monoclinic AlGa6InN8 (No. 8) (+3% uniaxial deformation along [100]) was studied in PET-OMAD-S (machine-learned potential), where its cell volume per atom equals 11.9 Å³/atom. orthorhombic NiPtCo2Fe2 (No. 38) was studied in PET-OMat-S (machine-learned potential), where its cell volume per atom equals 12.0 Å³/atom. As measured, MgSiN2 (Pna21) has a smallest direct gap of 6.35 eV (film, optical transmittance). Within GW (G0W0@PBE), trigonal magnesium silicon nitride (MgSiN2) (No. 156) is found to have a computed lowest direct band-gap energy E_dir of 3.152 eV. tetragonal SnNbBa2O6 (No. 123) (at p = 5 GPa) was studied in PBEsol, where its N(E) within ~0.2 eV of E_F equals 0.304 states/eV per atom. Within LDA, orthorhombic Ni3Pd2PtFe2 (No. 25) (keeping the Fe2CoPd2Ni3 lattice) is found to have a N(E) within ~0.2 eV of E_F of 0.811 states/eV per atom, a degree of spin polarisation around E_F of -62.01 % and a maximum local spin moment of 3.082 μB. Within SevenNet-0 (machine-learned potential), CaTi2Sn2 (P4/nmm) is found to have a formation energy from the elements of -0.14 eV per atom. Within LDA, wurtzite indium nitride (-0.75% uniaxial deformation along [1-100]) is found to have a lowest optical-branch frequency at the BZ center (negative for an imaginary mode) of 84.37 cm⁻¹. Within PBEsol, TaNiGe2Si2 (C2) (at 5 GPa) is found to have an a-axis lattice constant of 4.597 angstrom, a cell parameter along the b axis of 8.262 angstrom, a lattice parameter c of 4.888 angstrom, a ρ of 8.653 g/cm3, a nearest-neighbor distance averaged over all atoms of 2.564 angstrom and an average distance from the Ta site to its 12 nearest neighbors of 2.716 angstrom. AuGaSSe (P-6m2) was studied in r²SCAN+D3(BJ) (remark: doubtful: it includes the strain energy of another functional's geometry), where its formation energy from the elements equals -0.16 eV per atom. orthorhombic VTiO4 (No. 26) ((001)-plane biaxial strain: +1%) was studied in PBE, where its magnetization M equals 0.17 μB/atom. tetragonal SnTi2Sr3O9 (No. 123) (+2.4% strain along [100], no Poisson relaxation) was studied in PBEsol (remark: doubtful), where its m_h* (harmonic average over directions) equals 1.196 m_0. Within HSE06@PBE, monoclinic Zn3S2Se (No. 8) is found to have a computed lowest direct band-gap energy E_dir of 2.792 eV. Within PBE, hexagonal Zr3O (No. 182) is found to have a formation energy from the elements of -1.39 eV per atom. SrBi2Ta2O9 (I4/mmm) (at 6 GPa) was studied in AM05, where its m_e* equals 0.40 m_0. tetragonal GaN5O14 (No. 82) (at p = 1.5 GPa) was studied in rev-vdW-DF2, where its computed band gap equals 1.67 eV. Experimentally, KI (Fm-3m) has a volume of 43.78 Å³/atom (diffraction). Within PBE, B2 potassium iodide is found to have a cell volume per atom of 41.0 Å³/atom. Within PBE, monoclinic Fe9Sm3Ge9Si (No. 8) is found to have a formation energy from the elements of -0.15 eV per atom. In experiments on unstrained CsPbBr3 (Pnma), the volume is 39.66 Å³/atom (293 K, diffraction). orthorhombic cesium lead bromide (CsPbBr3) (No. 38) (+1.2% uniaxial deformation along [010]) was studied in PBEsol, where its cell volume per atom equals 39.5 Å³/atom. An atomically thin sheet of zirconium disulfide (ZrS2) was studied in HSE06@PBE, where its ionization potential equals 7.47 eV. Within AM05, rhombohedral MoTiCSi (No. 160) (remark: doubtful: it includes the strain energy of another functional's geometry) is found to have a formation energy from the elements of -0.48 eV per atom. tetragonal Sn3CdO4 (No. 99) was studied in SevenNet-0 (machine-learned potential) (remark: doubtful: it includes the strain energy of another functional's geometry), where its formation energy from the elements equals -1.21 eV per atom. Within GFN1-xTB (tight binding), trigonal ZrW3S3Se5 (No. 156) is found to have a stiffness matrix element C44 of 10.87 GPa. Within PBE, tetragonal perovskite barium titanate (-1.2% uniaxial deformation along [001]) is found to have a lowest optical-branch frequency at the BZ center (negative for an imaginary mode) of -154.0 cm⁻¹. monoclinic IrPtMnCo2Al5 (No. 6) was studied in PET-OMat-S (machine-learned potential), where its bulk modulus B equals 174 GPa. Experiment gives ZrSi (Cmcm) a volume of 17.49 Å³/atom (diffraction). Within PET-OMat-S (machine-learned potential), hexagonal zirconium monosilicide (ZrSi) (No. 194) is found to have a cell volume per atom of 20.8 Å³/atom. trigonal Pb3SeTe2 (No. 164) was studied in PBEsol, where its lowest optical-branch frequency at the BZ center (negative for an imaginary mode) equals 45.23 cm⁻¹. trigonal Cu2NiCo (No. 156) ((0001)-plane biaxial strain: -0.8%) was studied in LDA, where its N(E) within ~0.2 eV of E_F equals 0.689 states/eV per atom, its degree of spin polarisation around E_F equals -34.32 % and its maximum local spin moment equals 1.536 μB. Within MACE-MPA-0 (machine-learned potential), rhombohedral GeNbO4 (No. 166) is found to have a formation energy from the elements of -1.90 eV per atom. In2GaP3 (P3m1) (on the lattice of In2GaAs3) was studied in PET-MAD-S 1.6 (machine-learned potential), where its modulus of rigidity (Hill average) equals 33.56 GPa, its isotropic Young's modulus in the Voigt–Reuss–Hill (VRH) scheme equals 80.08 GPa, its stiffness matrix element C11 equals 90.72 GPa, its stiffness matrix element C12 equals 22.04 GPa, its stiffness matrix element C13 equals 15.44 GPa and its stiffness matrix element C33 equals 104.6 GPa. trigonal AlNbTiC (No. 164) was studied in rSCAN (remark: doubtful: the k-mesh, or the interpolation on it, may be too coarse), where its N(E) within ~0.2 eV of E_F equals 0.271 states/eV per atom. Measurements on MgF2 (phase not stated) find a static permittivity of 5.5 (radar frequency). fluorite-type magnesium fluoride (No. 225) was studied in PBEsol, where its static k value equals 9.6. orthorhombic CdLaLiP2 (No. 47) (at p = 5 GPa) was studied in vdW-DF-C09, where its N(E) within ~0.2 eV of E_F equals 0.209 states/eV per atom.